Compound	Symmetry	Case	measured	Method	Remark	Highest zone-center phonon [cm⁻¹]
orthorhombic Hf2ZnGa5	Cmmm	-	-	r²SCAN	without LO-TO splitting	227
Pb4ZnS3Se2	R3m	-	-	HSE06	without LO-TO splitting	245
MgPb3SnS5	R3m	-	-	r²SCAN	without LO-TO splitting	283
monoclinic In2PbCl2Br2	C2/m	-	-	rVV10	without LO-TO splitting	192
orthorhombic BAl4SbAs4	Imm2	6 GPa	-	r²SCAN	without LO-TO splitting	611
orthorhombic InGa3NAs3	Amm2	-	-	SevenNet-0 (machine-learned potential)	without LO-TO splitting	369
monoclinic ScB3N4	Pm	-	-	r²SCAN	without LO-TO splitting	1202
MgCd3Te4	P3m1	+1% uniaxial strain along [1-100]	-	HSE06	without LO-TO splitting	257
orthorhombic GeNb3C3Sn	Amm2	-	-	PET-MAD-S 1.6 (machine-learned potential)	without LO-TO splitting	573
monoclinic KCuH2	C2/m	-	-	r²SCAN	without LO-TO splitting	1390
orthorhombic BaCu4Sb2	Cmmm	-	-	HSE06	without LO-TO splitting	214
alpha-Ga2O3	R-3c	-	Ga2O3 (corundum, R-3c): highest zone-centre phonon 686.7 cm⁻¹ (film, Raman scattering)	r²SCAN	without LO-TO splitting	700
tetragonal Bi2O2Se (bismuth oxyselenide)	I4/mmm	uniaxial strain ∥ [100]: -1%	-	r²SCAN	without LO-TO splitting	438
trigonal YTi2N3	P-3m1	-	-	MACE-MPA-0 (machine-learned potential)	without LO-TO splitting	537
monoclinic ordered Ga0.2Al0.8As	Cm	-	-	GFN1-xTB (tight binding)	without LO-TO splitting	350
rhombohedral GaAl2B2N5	R3m	biaxially strained by -0.75% in the (0001) plane	-	GGA-PBEsol	without LO-TO splitting	1186